First-principles data

DD-RSH-CAM with spin-orbit coupling gives Cd2Nb2O7 [Fd-3m] a calculated band gap of 4.19 eV.

r2SCAN+rVV10 gives orthorhombic MgAlBO4 [Pnma, no. 62] an aa component of the lattice thermal conductivity tensor at 300 K (BTE with r2SCAN force constants) of 12.83 W/mK, a lattice thermal conductivity along the b axis at 300 K (BTE, r2SCAN) of 23.91 W/mK, a lattice contribution to the c-axis thermal conductivity at 300 K from Boltzmann transport theory at the r2SCAN level of 25.02 W/mK, a MFP below which phonons contribute 50% of κ_lat at 300 K (r²SCAN, BTE) of 49.4 nm, an isotopically pure average lattice thermal conductivity at 300 K (r2SCAN, BTE) of 21.05 W/mK and a four-phonon (4ph) share of scattering among the phonons responsible for heat transport at 300 K from the Peierls–Boltzmann equation in r2SCAN of 3.1 %.

Boltzmann equation in r2SCAN+D4 predicts that ikunolite (Bi4S3) (remark: without scattering by electrons; metallic, and in good metals electrons carry most of the heat; the lattice part leaves out scattering by electrons, so may be too high) has a lattice thermal conductivity (κ_xx + κ_yy + κ_zz)/3 at 300 K (r2SCAN, BTE) of 1.48 W/mK.

G₀W₀@r2SCAN predicts that monoclinic Ca7Mo4O19 [C2/m, no. 12] has a fast impact-ionisation onset E_onset (electrons, G0W0) of 8.69 eV, a calculated G0W0 band gap used for the impact ionization rates of 3.87 eV, a fast impact ionisation onset E_onset for holes (G₀W₀) of 4.8 eV and a G0W0 quasiparticle lifetime of electrons 15 eV above the conduction band minimum of 1.12 fs.

PBEsol predicts that monoclinic TiW3P4 [Pm, no. 6] has a mass density of 10.44 g/cm^3, an energy relative to competing phases of 36 meV per atom and a N(E_F) of 0.56 per eV per atom.

r2SCAN gives the (101) facet of orthorhombic ScCoGe [Pnma, no. 62] an electron work function of 3.47 eV.

r2SCAN gives the (103) facet of tetragonal ordered Mg0.5Cd0.5GeP2 [I-4, no. 82] a surface formation energy of 0.84 J m⁻².

r2SCAN predicts that the (100) facet of monoclinic Ni2Pd3 [C2/c, no. 15] has a surface formation energy of 1.55 J m⁻².

r2SCAN predicts that Co2CuGe2 [Pnma] has a magnetic moment of 0.00 μ_B/atom.

r2SCAN predicts that the (110) facet of tetragonal CoCu3Al4 [P4/mmm, no. 123] has a surface formation energy of 1.32 J m⁻².

r2SCAN gives TiW8 [I4/mmm] a V/N of 15.9 Å³/atom.

Boltzmann equation in the hybrid HSE06, with Ba's mass set to 87.6 gives trigonal BaCu2GeS4 [P3_121, no. 152] (temperature: 300, mass of: Ba, mass: 87.6) a relative coherence contribution to the lattice thermal conductivity at 300 K (BTE, HSE06, mass of one element modified) of 14.54 %, a relative contribution of four-phonon processes to the scattering of heat-carrying modes at 300 K, from the HSE06 Boltzmann transport equation with the atomic mass of one element modified of 9.8 %, a 50% heat accumulation mean free path Λ_50 at 300 K from the Boltzmann transport equation (HSE06, mass substitution on one element) of 41.4 nm, a lattice thermal conductivity along the a axis at 300 K from the Boltzmann transport equation using HSE06, with the mass of one element altered of 1.54 W/mK, a κ_ph,b (300 K, HSE06 BTE, modified mass for one atomic species) of 1.54 W/mK and a c-axis lattice thermal conductivity κ_l at T = 300 K from Boltzmann transport with the HSE06 hybrid functional and a modified mass for one element of 1.39 W/mK.

r2SCAN predicts that the (01-11) surface of BaCa2MgSi2O8 [P-3] has a surface formation energy of 1.11 J m⁻².

r2SCAN+DMFT at 600 K with a fixed double counting predicts that L10 MnAl (double counting: fixed, bands: r2scan, kelvin: 600, wavelength: 5000) has a calculated paramagnetic-state gap in the dynamical mean-field theory calculation of optical properties of 0.0 eV, a 5000 nm optical reflectivity within DMFT of 83 % and a DMFT solar absorptance of a flat surface of 44.5 %.

HSE06 predicts that langasite-type Sr3Ga3NbSi2O14 has a calculated smallest valence-to-conduction band separation at the same k-point of 5.50 eV, a calculated band gap with SOC of 5.40 eV, a mass density of 4.61 g/cm^3 and an energy relative to competing phases of -10 meV per atom. Experiment gives it a density of 4.65 g/cm³ (langasite type, single crystal, 298 K).

r2SCAN predicts that monoclinic Ca2Sn3O8 [C2/m, no. 12] has a V/N of 13.9 Å³/atom.

r2SCAN+rVV10 predicts that cubic La3AsO [Pm-3m, no. 221] has a mass density of 7.11 g/cm^3, an energy relative to competing phases of 251 meV per atom, an atomization energy per atom of 5.45 eV atom⁻¹ and a N(E_F) of 0.95 per eV per atom.

r2SCAN gives orthorhombic Mn2Co3Si [Cmmm, no. 65] a V/N of 11.2 Å³/atom.

r2SCAN predicts that mu-Nb6Fe7 [R-3m, no. 166] has a ΔH_f of -0.03 eV atom⁻¹.

r2SCAN+rVV10 gives Hf4C3Sb [P63/mmc] a ΔH_f of -1.00 eV atom⁻¹.

QSGW with the vertex predicts that TeSe2 [C2] has a fundamental gap from vertex-corrected quasiparticle self-consistent GW of 1.24 eV and a vertex-corrected QSGW direct band gap of 1.31 eV.

HSE06 with spin-orbit coupling where it matters, averaged at 300 K, over all directions gives GaAl3N4 [Pm] an avg. m_h* at the HSE06 level of 1.77 m0.

Meep, on r2SCAN predicts that tetragonal Nb3P [I-4, no. 82] has a wire-grid PER at 365 nm of 33.9 dB and an optical transmission through the wire-grid polarizer (WGP) at 365 nm of 66 %.

HSE06 predicts that tetragonal GdSF [P4/nmm, no. 129] has a calculated band gap of 2.24 eV. As measured, it has a band gap of 2.53 eV (optical absorption edge).

HSE06 gives monoclinic AgCrF4 [P2_1/c, no. 14] a calculated smallest valence-to-conduction band separation at the same k-point of 4.18 eV.

r2SCAN predicts that Al4SiC4 [Pnma] (temperature: 300) has a phonon thermal conductivity κ_ph in the direction where it is highest, from the Boltzmann equation with r2SCAN at 300 K of 20.39 W/mK, an isotopically pure average lattice thermal conductivity at 300 K (r2SCAN, BTE) of 18.69 W/mK, a four-phonon (4ph) share of scattering among the phonons responsible for heat transport at 300 K from the Peierls–Boltzmann equation in r2SCAN of 5.5 %, a MFP below which phonons contribute 50% of κ_lat at 300 K (r²SCAN, BTE) of 62.5 nm, an aa component of the lattice thermal conductivity tensor at 300 K (BTE with r2SCAN force constants) of 18.77 W/mK and a lattice thermal conductivity along the b axis at 300 K (BTE, r2SCAN) of 20.39 W/mK.

r2SCAN gives orthorhombic Ni2PtB [Cmcm, no. 63] a bulk modulus B of 245 GPa.

r2SCAN gives alpha-Si3N4 [P31c] a bulk modulus B of 240 GPa. As measured, Si3N4 (P31c) has a bulk modulus of 248 GPa (α, polycrystal).

optB86b-vdW predicts that trigonal LiHf3Te6 [P-3m1, no. 164] has a magnetic moment of 0.00 μ_B/atom.

PBEsol gives monoclinic Ti4Zn2O [C2/m, no. 12] a mass density of 5.81 g/cm^3, an energy relative to competing phases of 40 meV per atom and a N(E_F) of 1.03 per eV per atom.

r2SCAN gives FeSi-type RuSi a G-modulus of 114 GPa and a modulus of elasticity of 291 GPa.

HSE06 predicts that orthorhombic CaGa2S4 [Cccm, no. 66] has a calculated smallest valence-to-conduction band separation at the same k-point of 3.92 eV. Measurements on CaGa2S4 (orthorhombic, Fddd) find a band gap of 4.2 eV.